When tetragonal Na2AgAsS4 [I-4] is calculated with HSE06, the volume is 23 Å³ per atom.

We ran MACE-MPA-0 (machine-learned potential) on chalcopyrite silver gallium diselenide and found that its volume is 26 Å³ per atom. Experiment gives it a volume of 24.26 Å³/atom (diffraction).

We ran PBEsol on tetragonal Pt4Pd4Zn [I4/mmm] and found that its volume is 15 Å³ per atom.

We ran PBEsol on monoclinic Zr2Ti3RuN6 [C2/m] and found that its volume is 10 Å³ per atom.

When cubic FeCoPt6 [Fm-3m] is calculated with GAM, the volume is 15 Å³ per atom.

When rhombohedral Ag2ZrCl6 [R-3] is calculated with PET-MAD-S 1.6 (machine-learned potential), the volume is 26 Å³ per atom.

When monoclinic Cd2Ge2P3As [C2] is calculated with PBEsol, the volume is 23 Å³ per atom.

When orthorhombic Ba2GaSe [Cmcm] is calculated with PET-OMAD-S (machine-learned potential), the volume is 36 Å³ per atom.

We ran r2SCAN on orthorhombic Rh2SnPb3 [Fmm2] and found that its volume is 22 Å³ per atom.

When Co2PdNi [P-6m2] is calculated with SevenNet-0 (machine-learned potential), the volume is 12 Å³ per atom.

When cubic Sr3PbO4 [Pm-3m] is calculated with SCAN, the volume is 17 Å³ per atom.

We ran PBEsol on NiB [Cmcm] and found that its volume is 8 Å³ per atom. In the lab, NiB (Cmcm) shows a volume of 8.02 Å³/atom (diffraction).